First-principles data

Experimentally, TbNi(SO4)(OH)3 (P212121) has a volume of 10.25 Å³/atom (223 K, diffraction). When orthorhombic TbNi(SO4)(OH)3 (space group P2_12_12_1) is calculated with r2SCAN+U, the mean atomic volume is 10.3 Å³ per atom.

When monoclinic Y3Zn3Al (space group C2/m) is calculated with r2SCAN, the ⟨V_Bader⟩(Y) is 18.4 Å3, the ⟨V_Bader⟩(Zn) is 27.3 Å3 and the ⟨V_Bader⟩(Al) is 19.1 Å3.

We ran r2SCAN+rVV10 on orthorhombic Y6CoTe2 (space group Amm2) and found that its mean atomic volume is 26.6 Å³ per atom.

We ran r2SCAN on HfTi2Ge (space group Cmcm) and found that its absolute value of the nuclear quadrupole coupling constant of germanium is 6.06 MHz and its highest Ge NQR frequency is 1.00 MHz.